Computed values

α-nickel(II) molybdate (space group C2/m, no. 12) (biaxially strained by +1.6% in the (001) plane) was studied in HSE06, where its theoretical band gap equals 4.21 eV. As measured, unstrained NiMoO4 (monoclinic alpha-NiMoO4, C2/m) has a band gap of 2.35 eV (powder, UV-Vis absorption). C6H6Cl6FeO9Ru2 (space group P-1, no. 2) was studied in HSE06, where its theoretical band gap equals 3.22 eV.